Computed values

compound & symmetry & system & method & result & observed \\
\hline
Al$_{2}$GaN$_{3}$ & Immm, No. 71 & +1.6% axial strain in the [100] direction & DFT-r2SCAN & calculated VBM–CBM gap 3.33 eV & Al2GaN3 (alloy, P63mc): band gap = 4.87 eV (film, optical transmittance and reflectance) \\
CsPbI3 & P4/mbm & -3% biaxial strain in the (001) plane & DFT-PBEsol & mean atomic volume 44.8 Å3/atom & unstrained CsPbI3 (Pnma): volume = 44.39 Å³/atom (293 K, diffraction) \\